DFT results

LaOs4Sb12 [#204] by PBE => average volume per atom 24.6 A^3/atom
Sc4Fe2InAl [Pmmm] by PW91 => density of electronic states g(E) within roughly 0.2 eV on either side of the Fermi level 0.374 states/eV per atom
ordered Hf0.25Zr0.75O2 [#25], +4.5% shear strain between [100] and [010] by PBEsol (remark: doubtful) => hole conductivity effective mass (directional harmonic mean) 1.216 mₑ
fcc iron [#225] by SevenNet-l3i5 (machine-learned potential) (remark: not the ground state) => isotropic shear modulus μ (Hill approximation) 68.84 GPa, E_VRH 174.0 GPa, elastic tensor component C11 139.5 GPa, elastic tensor component C12 114.6 GPa, elastic tensor component C44 174.3 GPa, polycrystalline Poisson's ratio ν (Hill average) 0.264; vs measured: Young's modulus = 120 GPa (austenite (fcc), 1185 K, dynamic technique), C11 = 154 GPa (fcc, 1428 K), C12 = 122 GPa (γ (fcc), single crystal, 1428 K, adiabatic, approximate), C44 = 77 GPa (fcc, 1428 K); Fe (phase not stated): Poisson's ratio = 0.285 (80 K); Fe (α, Im-3m): shear modulus = 80 GPa (298 K)
In4TeSeS2 [P3m1] by PBE+D3(BJ) (remark: without LO-TO splitting) => top zone-centre optical mode 255 cm-1
ZnPbPSb [#25], on the lattice of ZnSnPSb by r2SCAN+D3(BJ) => density of electronic states g(E) within roughly 0.2 eV on either side of the Fermi level 0.115 states/eV per atom
K3LiCr2O8 [#164] by PBE (remark: doubtful) => hole conductivity effective mass (directional harmonic mean) 3.702 mₑ
Fe2Co [#155], -1.5% biaxial strain in the (0001) plane by SCAN => density of electronic states g(E) within roughly 0.2 eV on either side of the Fermi level 1.305 states/eV per atom
MgGeN2 (magnesium germanium nitride) [#156], -2.25% biaxial strain in the (0001) plane by MACE-MPA-0+D3(BJ) (machine-learned potential) => average volume per atom 11.8 A^3/atom
Li2Pt7Pd7 [#8], +1.6% biaxial strain in the (010) plane by PBEsol => density of electronic states g(E) within roughly 0.4 eV on either side of the Fermi level 1.111 states/eV per atom
ordered CdS0.5Se0.5 [#166] by TPSS (remark: doubtful) => density of electronic states g(E) within roughly 0.2 eV on either side of the Fermi level 0.059 states/eV per atom
BaSnZr2O6 [#121] by PBE (remark: doubtful) => hole conductivity effective mass (directional harmonic mean) 1.253 mₑ
cassiterite (tin dioxide) by PBE => average volume per atom 13.0 A^3/atom; vs measured: volume = 11.92 Å³/atom (diffraction)
CdSiN2 [R3m], +1% biaxial strain in the (0001) plane by PBEsol => lowest zone-centre optic mode frequency (negative when imaginary) 116.7 cm-1
Au (gold) [#139] by PBE (remark: doubtful) => polycrystalline Poisson's ratio ν (Hill average) 0.437, isotropic aggregate VP 3.006 km s⁻¹; vs measured: Au (Fm-3m): Poisson's ratio = 0.42 (hard drawn), longitudinal speed of sound = 3240 m/s (293 K, hard drawn)
MnFePd6 [Fm-3m] by r2SCAN => density of electronic states g(E) within roughly 0.2 eV on either side of the Fermi level 0.622 states/eV per atom, highest spin moment of any atom 4.096 μB
ordered Sn0.75Si0.25O2 [#47], -2% biaxial strain in the (010) plane by rigid-ion Morse (force field) => strain energy 14.12 meV atom⁻¹, mean in-plane normal stress in the tension-positive convention -10.61 GPa
Ni3Cu3Sn2 [#6] by MACE-MPA-0 (machine-learned potential) => lowest zone-centre optic mode frequency (negative when imaginary) 77.60 cm-1
ordered Sc0.75In0.25N [#166] by PET-OMat-S (machine-learned potential) => E_form -1.39 eV atom⁻¹
Sc3Ga5BAl3N12 [P31m] by PET-MAD-S 1.6 (machine-learned potential) => average volume per atom 11.3 A^3/atom
Co10B4CTe [#97] by MACE-MPA-0 (machine-learned potential) => isotropic shear modulus μ (Hill approximation) 78.78 GPa, E_VRH 212.8 GPa, elastic tensor component C11 325.5 GPa, elastic tensor component C12 199.9 GPa, elastic tensor component C13 179.9 GPa, elastic tensor component C33 370.3 GPa
Ru2IrCuAl4 [#47], +1.5% biaxial strain in the (100) plane by PBE => average volume per atom 13.8 A^3/atom
CdSnO3 [R32], at 5 GPa by r2SCANh => calculated E_gap 2.07 eV; vs measured: CdSnO3 (perovskite) at ambient pressure: band gap = 3.0 eV
ordered CdSe0.75S0.25 [#215], +1% biaxial strain in the (001) plane, other dimensions held by Stillinger-Weber (force field) => strain energy 2.134 meV atom⁻¹, mean in-plane normal stress in the tension-positive convention 1.246 GPa
La2Zr2O7 [Fd-3m] by SCAN => CBM effective mass 1.05 mₑ
L12 ScIr3 [Pm-3m] by PBE => volumetric mass density 16.87 g/cm^3, average distance from each atom to its closest neighbor 2.786 Å, lattice parameter along the a axis 3.940 Å, average of the 12 shortest interatomic distances from the Ir site 2.786 Å
AgGa2As2 [#65] by r2SCAN => average volume per atom 19.5 A^3/atom
ordered Zn0.25Cd0.75O [#215], +1% biaxial strain in the (111) plane by LDA => average volume per atom 14.6 A^3/atom
LiHg6Cd [#123], on the lattice of LiAu6Cd by PBEsol => average distance from each atom to its closest neighbor 2.819 Å, average of the 12 shortest interatomic distances from the Hg site 2.867 Å
Ga6AlSb7 [Imm2], at 3 GPa by LAK => CBM effective mass 0.04 mₑ
YPt3B [#221] by r2SCAN => calculated E_gap 0.00 eV
B1 lithium chloride by revPBE+D3(BJ) => average volume per atom 15.6 A^3/atom; vs measured: volume = 17.00 Å³/atom (diffraction)